Formula & Symmetry & Case & experiment & Functional & Remark & Result \\
\hline
tetragonal ordered W0.75Mo0.25O3 & I4mm & (001) plane strained biaxially by +0.5% & - & DFT (PBEsol) & - & average volume per atom 14.0 A^3/atom \\
tetragonal Pb1 Si1 & I-4m2 & - & - & PW91 & - & near-Fermi-level density of states (DOS, window half-width ≈ 0.2 eV) 0.491 states/eV per atom; mean carrier speed at the Fermi energy 11.59 10⁵ m/s \\
Rb2TeCl3Br3 & R3m & - & - & r2SCAN+rVV10 & - & directionally averaged hole effective mass (harmonic mean) 1.583 m0 \\
TiSiC2 & P3m1 & - & - & GW (G0W0 from PBE) & - & computed band gap E_g 1.69 eV \\
monoclinic ordered Ta1.5Nb0.5O5 & Pm & - & - & DFT (PBE) & doubtful: it includes the strain energy of another functional's geometry & formation energy per atom -2.85 eV per atom \\
cubic Rh-Ag-Cu-Al compound RhAgCuAl & F-43m & - & - & DFT (PBE) & - & near-Fermi-level density of states (DOS, window half-width ≈ 0.2 eV) 0.458 states/eV per atom; mean carrier speed at the Fermi energy 6.739 10⁵ m/s \\
ScAlO3 & C2/m & - & - & DFT (PBE) & doubtful & average electron effective mass 1.45 m0 \\
orthorhombic W-Mo compound W2Mo & Fmmm & -0.75% strain applied along the [010] axis & - & EAM (force field) & - & average volume per atom 15.8 A^3/atom \\
RuFe & Cm & -1% biaxial strain in the (001) plane & - & MACE-MPA-0 (machine-learned potential) & - & average volume per atom 12.6 A^3/atom \\
trigonal Li2Cr6AgO12 (lithium chromium silver oxide) & P-3 & - & - & PBE+U & - & maximum spin magnetic moment on a single atom 2.740 μB \\
InTe & I4/mcm & +2% biaxial strain in the (001) plane & unstrained InTe (Fm-3m): volume = 29.22 Å³/atom (diffraction) & SevenNet-l3i5 (machine-learned potential) & - & average volume per atom 34.9 A^3/atom \\
orthorhombic TiWSi4 (titanium tungsten silicide) & Amm2 & - & - & MS2 & doubtful: it includes the strain energy of another functional's geometry & formation energy per atom -0.07 eV per atom \\
monoclinic In2Ag3Ge2 (indium silver germanide) & C2/m & - & - & DFT-LDA & doubtful: it relaxed to a cell whose proportions differ from the given one's by over 8% & formation energy per atom 0.13 eV per atom \\
tetragonal SrMnSi (strontium manganese silicide) & P4/nmm & - & - & DFT (PBEsol) & - & formation energy per atom -0.31 eV per atom \\
S1 Se1 V1 & - & 2D slab & - & MS2 & - & net magnetic moment μ 0.33 Bohr magnetons per atom \\
tetragonal C1 Mo1 Si1 & I4mm & - & - & r2SCAN meta-GGA & - & minimum optical phonon frequency ω_min at the Γ point (imaginary modes negative) 165.2 cm-1 \\
tetragonal La3FeAl2O9 (lanthanum iron aluminum oxide) & P4/mmm & - & - & PET-OMat-S (machine-learned potential) & - & average volume per atom 11.2 A^3/atom \\
Y2ZnP2Br2 & R3m & on the lattice of Y2CdP2Br2 & - & AM05 & doubtful: the gap is so narrow that the bands may be inverted & directionally averaged hole effective mass (harmonic mean) 5.837 m0 \\
rhombohedral TiBiFe2O6 (titanium bismuth iron oxide) & R3 & (0001) plane strained biaxially by +2% & - & DFT (PBEsol) & - & lattice parameter along the a axis 5.375 Å; lattice parameter c 13.71 Å; density 6.747 g/cc; average nearest-neighbour interatomic distance 2.000 Å; d_min(Fe–first shell) 1.966 Å; longest Fe bond length in the first coordination shell 2.195 Å \\
monoclinic YNbO4 (yttrium niobium oxide) & P21/c & - & YNbO4 (C2/c): optical gap = 4.4 eV (luminescence excitation spectrum) & HSE06@PBE & - & computed band gap E_g 4.12 eV \\
AlAsO4 & P3121 & +3% biaxial strain in the (0001) plane, other dimensions held & - & DFT (PBE) & - & average nearest-neighbour interatomic distance 1.722 Å; d_min(As–first shell) 1.709 Å; longest As bond length in the first coordination shell 1.712 Å \\
monoclinic In1 Sb3 Se3 Te3 & Cm & - & - & PBE+D3(BJ) & - & mean In-site bond distance (CN = 5) 2.817 Å \\
tetragonal Sm-Pd-Ga compound SmPd2Ga2 & I4/mmm & uniaxially strained by -2.4% along [100], zero transverse strain & - & r2SCAN meta-GGA & doubtful: the cells may be in different spin or electronic states, so their differences needn't come from the stated change & near-Fermi-level density of states (DOS, window half-width ≈ 0.2 eV) 1.065 states/eV per atom; spin polarisation of the electronic states near the Fermi level 48.36 %; maximum spin magnetic moment on a single atom 5.350 μB \\
AlB5N4P2 & P3m1 & - & - & DFT-LDA & doubtful & near-Fermi-level density of states (DOS, window half-width ≈ 0.4 eV) 0.120 states/eV per atom \\